crystal, space group, expt., theory, volume [Å³/atom]
Cd7Ga3Sb3S7, Pmm2, -, r²SCAN, 26.4
perovskite sodium magnesium hydride, -, volume 11.38 Å³/atom (diffraction), HSE, 11.0